{"formula": "Pt3SeS5", "sg": "R3", "case": "sheet, 1 layer", "xc": "PBE+D3(BJ)", "E_form [eV/atom]": -0.31}
{"formula": "Ni3Sn2Sb2", "sg": "C2/m, no. 12", "xc": "GGA-PBE", "E_form [eV/atom]": -0.19}
{"formula": "Ta2S5", "sg": "C2/m", "xc": "PBE+D3(BJ)", "E_form [eV/atom]": -0.91}
{"formula": "Zn6AlGa3O12", "sg": "Pm, no. 6", "xc": "GGA-PBE", "E_form [eV/atom]": -1.70}
{"formula": "GeSi2C2Sn", "sg": "P3m1, no. 156", "xc": "SevenNet-l3i5 (machine-learned potential)", "E_form [eV/atom]": 0.41}
{"formula": "AlGa3B2P6", "sg": "Pm", "xc": "SevenNet-0+D3(BJ) (machine-learned potential)", "E_form [eV/atom]": -0.28}
{"formula": "Ni2In3", "sg": "P-3m1, no. 164", "measured": "formation enthalpy -103.6 kJ/mol (298.15 K, experimental value quoted from Schmid)", "xc": "MACE-MPA-0 (machine-learned potential)", "E_form [eV/atom]": -0.17}
{"formula": "ordered Hf0.5Zr0.5", "sg": "P-6m2, no. 187", "xc": "GGA-PBE", "remark": "doubtful: it includes the strain energy of another functional's geometry", "E_form [eV/atom]": 0.01}
{"formula": "Sc3Hf3FeTe2", "sg": "Amm2", "xc": "MACE-MPA-0 (machine-learned potential)", "E_form [eV/atom]": -0.54}
{"formula": "KLaHf2O6", "sg": "Fm-3m, no. 225", "xc": "GGA-PBE", "E_form [eV/atom]": -3.22}
{"formula": "Fe3NiAu4", "sg": "P2/m, no. 10", "xc": "GGA-PBEsol", "remark": "doubtful: it includes the strain energy of another functional's geometry", "E_form [eV/atom]": 0.20}
{"formula": "ordered Si0.5Ge2.5N4", "sg": "Pm, no. 6", "xc": "LDA", "remark": "doubtful: it includes the strain energy of another functional's geometry", "E_form [eV/atom]": -0.50}
{"formula": "Hf2ZrTiN4", "sg": "P2/m, no. 10", "xc": "r²SCAN", "E_form [eV/atom]": -1.97}
{"formula": "As2Se3", "sg": "C2/m, no. 12", "measured": "As2Se3 (P21/c): formation enthalpy -85.9 kJ/mol, or -0.178 eV per atom (at 298 K, by fluorine combustion calorimetry)", "xc": "revTPSS", "remark": "doubtful: it includes the strain energy of another functional's geometry", "E_form [eV/atom]": -0.13}
{"formula": "TiPdAlAs", "sg": "Pmn21, no. 31", "xc": "PET-MAD-S 1.6 (machine-learned potential)", "E_form [eV/atom]": -0.51}
{"formula": "Nb4N5", "sg": "I4/m", "xc": "GGA-PBE", "E_form [eV/atom]": -1.08}
{"formula": "GaAlN2", "sg": "P4/mmm", "xc": "GGA-PBE", "remark": "doubtful: it includes the strain energy of another functional's geometry", "E_form [eV/atom]": -0.55}
{"formula": "NbMoS4", "sg": "Cm", "case": "sheet, 1 layer", "xc": "r²SCAN+rVV10", "remark": "doubtful: it includes the strain energy of another functional's geometry", "E_form [eV/atom]": -1.08}
{"formula": "SiCO4", "sg": "C2221, no. 20", "xc": "PBE+D3", "E_form [eV/atom]": -1.84}
{"formula": "Ag3CuI4", "sg": "P-43m, no. 215", "xc": "PET-MAD-S 1.6 (machine-learned potential)", "E_form [eV/atom]": -0.39}
{"formula": "LaNbGe3", "sg": "P63/mmc", "xc": "GGA-PBEsol", "E_form [eV/atom]": -0.67}
{"formula": "Ta3V3B4", "sg": "P2/m, no. 10", "xc": "r²SCAN", "E_form [eV/atom]": -0.70}
{"formula": "Ga3PSb2", "sg": "Imm2, no. 44", "xc": "GGA-PBE", "E_form [eV/atom]": -0.21}
{"formula": "BiAsF10", "sg": "P4/m, no. 83", "xc": "PBE+D3(BJ)", "E_form [eV/atom]": -1.86}